HSEsol predicts that ScInW2N6 [Pm] (-2% biaxial strain in the (100) plane) has a computed band gap Eg of 2.4 eV.
PBEsol predicts that Fe2Pt3 [I4/mmm, #139] (lattice fixed to that of Fe2Ni3) has a net magnetization of 0.6 μB per atom.
PBEsol predicts that La2Pt2Hg [Immm] has a compression modulus of 96 GPa.
optPBE-vdW gives ZnIn2Cl4 [C2/m, #12] a computed direct gap Eg,dir of 3.006 eV.
r2SCAN gives NiAu3 [P4/mmm, #123] a density of states within about 0.2 eV of the Fermi energy of 0.569 states/eV per atom, a Drude plasma energy ħω_p averaged over directions of 5.932 eV, an ab-plane unscreened plasma frequency of 5.856 eV, a c-axis unscreened plasma energy of 6.081 eV, an orientationally averaged ρλ figure of merit of 10.37 10⁻¹⁶ Ω m² and a bulk resistivity × MFP, basal plane of 10.48 10⁻¹⁶ Ω m².
PBEsol gives magnesite (MgCO3) [R-3c] (+0.75% biaxial strain in the (0001) plane) a harmonic mean of the directional hole effective masses of 2.994 m_e, an energy difference ΔE with respect to the unstrained lattice of 0.753 meV atom⁻¹ and an average of the two in-plane principal stresses (tension taken as positive) of 2.080 GPa.
HSE06 gives Mg3Zn2Se5 [I-4m2, #119] (+3% strain along [110], no Poisson relaxation) a computed band gap Eg of 2.8 eV.
MACE-MPA-0 (machine-learned potential) gives BaAgZn2Ga [Imm2] (at 2 GPa) a frequency of the lowest Γ-point optical mode (negative values denote imaginary frequencies) of 45.60 cm-1.
HSE06 gives NaS (sodium disulfide) [P-1, #2] a computed direct gap Eg,dir of 2.902 eV.
r2SCAN gives IrRhPt10 [I4/mmm, #139] (under biaxial strain of +3% in the (001) plane, other dimensions fixed) a frequency of the lowest Γ-point optical mode (negative values denote imaginary frequencies) of 41.44 cm-1.
r2SCAN predicts that WRuIr2 [I-4m2] has a density of 19.34 g/cc, a mean nearest-neighbour distance of 2.723 Å, a unit-cell parameter a of 3.877 Å, a unit-cell edge length c of 7.650 Å and an average of the 12 shortest interatomic distances from the Ir site of 2.729 Å.
DD-RSH-CAM predicts that Zn4SeS2Te [Cm, #8] (ε_[100] = +2.4%, uniaxial) has a computed band gap Eg of 2.0 eV.
Measurements on ZnSnO3 (R3c) find a band gap of 3.4 eV. MN15-L predicts that LN-type zinc metastannate has a computed direct gap Eg,dir of 2.159 eV.
PBEsol predicts that Mg3GeN3 [R-3] has an optical birefringence (extraordinary minus ordinary) of 0.064.
vdW-DF predicts that Hf2ZrTiS8 [Pm] has a cell volume per atom of 24 A^3/atom.
TASK predicts that CGeSi6 [R3m] has a density of states within about 0.2 eV of the Fermi energy of 0.026 states/eV per atom.
Experiment gives unstrained TaSe2 (P63/mmc) a volume of 21.58 Å³/atom (diffraction). BEEF-vdW gives 1T-tantalum diselenide (ε_[11-20] = -0.8%, uniaxial) a cell volume per atom of 24 A^3/atom.
r2SCAN gives InGaS2 [Ima2, #46] an electron band mass of 0.26 m_e.
HSE06 gives D022 TaPt3 a heat of formation of -0.9 eV/atom.
BEEF-vdW gives Hg2Be3S2Te3 [Imm2, #44] a cell volume per atom of 24 A^3/atom.
PBEsol gives SrZnGaN [P4/nmm, #129] a heat of formation of -0.5 eV/atom.
r2SCAN+D4 gives Ba2CuO3 [Immm, #71] (remark: doubtful: it includes the strain energy of another functional's geometry) a heat of formation of -2.3 eV/atom.
r2SCAN predicts that Ca3Ag2Zn [Cmmm, #65] has an intrinsic resistivity at 300 K of 14 μΩ-cm.
SevenNet-0 (machine-learned potential) gives PdCo8 [I4/mmm] (+1% biaxial strain in the (001) plane) an energy difference ΔE with respect to the unstrained lattice of 1.177 meV atom⁻¹ and an average of the two in-plane principal stresses (tension taken as positive) of 1.613 GPa.
LDA predicts that LaCo2Ga2B [P4/mmm, #123] (remark: doubtful: it includes the strain energy of another functional's geometry) has a heat of formation of -0.5 eV/atom.
In the lab, TiAu2 (I4/mmm) shows a volume of 16.74 Å³/atom (diffraction). r2SCAN+rVV10 gives TiAu2 [P4/nmm, #129] a cell volume per atom of 17 A^3/atom.
optB88-vdW predicts that Hg3Zn3Se2S2Te2 [Cm, #8] has a mixing energy relative to Hg3Zn3Se4Te2 and Hg3Zn3S4Te2 in the Cm structure of -7.038 meV atom⁻¹.
HISS gives Pt (platinum) (ε_[001] = +3%, uniaxial) a density of states within about 0.2 eV of the Fermi energy of 1.256 states/eV per atom, a ⟨vF⟩ of 5.426 10⁵ m/s, an energy difference ΔE with respect to the unstrained lattice of 1.052 meV atom⁻¹ and a uniaxial normal stress (compression negative) of 2.259 GPa.
HSE06 gives Hg2MnZnS2Se2 [P1, #1] (-1.5% equibiaxial strain in (001)) a net magnetization of 0.0 μB per atom.
PBEsol predicts that LiCaRuGa3 [R3m, #160] has a cell volume per atom of 17 A^3/atom.
PBEsol predicts that NaIrSe2 [R3m] has a C13 of 37.86 GPa, a C33 of 70.05 GPa, a C44 of 9.85 GPa, a Hill-averaged Poisson ratio of 0.340, a longitudinal sound velocity vl (polycrystalline) of 3.514 km s⁻¹ and an isotropic aggregate VS of 1.731 km s⁻¹.
HSE06 gives BaAu2P4 [I4/mmm, #139] a density of states within about 0.2 eV of the Fermi energy of 0.216 states/eV per atom, a shear modulus (VRH average) of 28.62 GPa, an isotropic Young's modulus in the Voigt–Reuss–Hill (VRH) scheme of 77.01 GPa and a Hill-averaged Poisson ratio of 0.345.